Simulation summary

crystal & case & functional & calculated smallest direct gap [eV] & experimental value \\
\hline
monoclinic VLiO3 & uniaxial [001] strain of -1.5% & DFT (PBEsol) & 3.175 & unstrained VLiO3 (C2/c): band gap 3.1 eV (powder, 295 K, diffuse reflectance) \\
cubic Rb2Te & - & GW (G₀W₀@PBE) & 3.637 & - \\